DFT results

tetragonal strontium titanate (I4/mcm) / rigid-ion Morse (force field) (remark: doubtful) / c$_{44}$: 125.9 GPa / Poisson's ratio ν$_H$ in the Hill approximation: 0.261 / polycrystalline longitudinal sound velocity: 7.675 km s⁻¹ / polycrystalline shear wave velocity: 4.367 km s⁻¹ / θ$_D$ from elastic constants: 630.1 K [experiment: Debye temperature 515 K (single crystal, calorimetric, relaxation calorimetry); SrTiO3 (Pm-3m): Poisson's ratio 0.24; SrTiO3 (perovskite, Pm-3m): longitudinal speed of sound 8.03 km/s (isotropic aggregate), transverse speed of sound 4.77 km/s (isotropic aggregate value)]